{"formula": "tetragonal LaBi2O4Cl", "sg": "P4/mmm, tetragonal", "case": "+0.75% [110]/[001] shear strain", "xc": "PET-OMat-S (machine-learned potential)", "remark": "without LO-TO splitting", "maximum zone-center phonon frequency (no LO-TO splitting) [cm^-1]": 520}
{"formula": "Sr2ScNbO6", "sg": "P4/mmm", "xc": "PET-OMAD-S (machine-learned potential)", "remark": "without LO-TO splitting", "maximum zone-center phonon frequency (no LO-TO splitting) [cm^-1]": 773}
{"formula": "orthorhombic Ca2Hf2GeCl5", "sg": "Immm, orthorhombic", "xc": "PET-OMat-S (machine-learned potential)", "remark": "without LO-TO splitting", "maximum zone-center phonon frequency (no LO-TO splitting) [cm^-1]": 288}
{"formula": "CoPtNi6", "sg": "P4/mmm", "xc": "SevenNet-l3i5 (machine-learned potential)", "remark": "without LO-TO splitting", "maximum zone-center phonon frequency (no LO-TO splitting) [cm^-1]": 285}
{"formula": "tetragonal Hg5Se4Te", "sg": "I-4m2, tetragonal", "xc": "r2SCAN+D4", "remark": "without LO-TO splitting", "maximum zone-center phonon frequency (no LO-TO splitting) [cm^-1]": 164}
{"formula": "tetragonal AuCuP", "sg": "P4/nmm, tetragonal", "xc": "PET-OMat-S (machine-learned potential)", "remark": "without LO-TO splitting", "maximum zone-center phonon frequency (no LO-TO splitting) [cm^-1]": 356}
{"formula": "tetragonal LaSc4Al2N7", "sg": "I4mm, tetragonal", "xc": "PET-MAD-S 1.6 (machine-learned potential)", "remark": "without LO-TO splitting", "maximum zone-center phonon frequency (no LO-TO splitting) [cm^-1]": 775}
{"formula": "orthorhombic TaIrSi2", "sg": "Pmn2_1, orthorhombic", "xc": "PET-MAD-S 1.6 (machine-learned potential)", "remark": "without LO-TO splitting", "maximum zone-center phonon frequency (no LO-TO splitting) [cm^-1]": 381}
{"formula": "ZrSSe", "sg": "C2/m", "case": "+1.5% uniaxial strain along [010]", "xc": "optB88-vdW", "remark": "without LO-TO splitting", "maximum zone-center phonon frequency (no LO-TO splitting) [cm^-1]": 303}
{"formula": "MgCdZn2S4", "sg": "P3m1", "case": "-1.5% uniaxial strain along [0001]", "xc": "PBEsol", "remark": "without LO-TO splitting", "maximum zone-center phonon frequency (no LO-TO splitting) [cm^-1]": 381}
{"formula": "LuYOsZn", "sg": "F-43m", "xc": "PET-MAD-S 1.6 (machine-learned potential)", "remark": "without LO-TO splitting", "maximum zone-center phonon frequency (no LO-TO splitting) [cm^-1]": 180}
{"formula": "wurtzite boron nitride", "case": "+2.25% [1-100]/[11-20] shear strain", "xc": "PBEsol", "remark": "without LO-TO splitting", "maximum zone-center phonon frequency (no LO-TO splitting) [cm^-1]": 1118, "expt.": "unstrained BN (hexagonal, AA' stacking, P63/mmc): highest zone-centre phonon 1366 cm⁻¹ (Raman spectroscopy)"}